Calculated properties

BeCsAs (space group No. 187)
functional: PBEsol
orientationally averaged effective hole mass (harmonic average): 0.378 m_e
Hill shear modulus: 28.09 GPa
VRH Young's modulus: 68.17 GPa
second-order elastic constant C<sub>11</sub>: 101.2 GPa
second-order elastic constant C<sub>12</sub>: 26.54 GPa

3R-MoS<sub>2</sub> (space group No. 160), shear strain of +3.6% between the [1-100] and [0001] directions
functional: r2SCAN+D3(BJ)
remark: without LO-TO splitting
maximum zone-center phonon frequency (no LO-TO splitting): 471 cm^-1
lab value: unstrained MoS2 (P63/mmc): highest zone-centre phonon 470 cm⁻¹ (300 K, infrared reflectivity)

Ag<sub>2</sub>CsFrTe<sub>2</sub> (space group No. 164)
functional: PBEsol
bulk modulus K: 27 GPa

CaCsRbH<sub>4</sub> (space group No. 107)
functional: OFR2
calculated minimum direct band gap: 3.287 eV

NiCuSb2 (space group P-3m1), +2% biaxial strain in the (11-20) plane, other dimensions held
functional: SCAN+rVV10
density of states within about 0.2 eV of the Fermi energy: 0.363 states/eV per atom
mean carrier speed at the Fermi energy: 7.644 10⁵ m/s
strain energy: 8.887 meV atom⁻¹
average in-plane stress (tensile positive): 4.217 GPa

AlCdSiN<sub>3</sub> (space group No. 4)
functional: HSEsol
CBM effective mass: 0.36 m_e

Ga<sub>3</sub>InP<sub>4</sub> (space group No. 160)
functional: PBEsol
calculated band-gap energy: 1.00 eV

Zr<sub>3</sub>Te<sub>2</sub>Se (space group No. 155)
functional: PET-OMat-S (machine-learned potential)
remark: without LO-TO splitting
maximum zone-center phonon frequency (no LO-TO splitting): 229 cm^-1

RbAgO2 (space group Pmmm)
functional: r2SCAN
formation energy: -0.78 eV per atom

Au<sub>3</sub>Si (space group No. 140), fixed Ir<sub>3</sub>Si cell
functional: PBEsol
ρ(300 K): 16.3 μΩ cm

TiYSe (space group No. 129)
functional: LDA
magnetization M: 0.12 μ_B/atom

CuCrO2 (space group Cmcm), at 1.5 GPa
functional: MACE-MPA-0+D3(BJ) (machine-learned potential)
remark: doubtful
max. Γ phonon freq. (computed cell): 658.9 cm^-1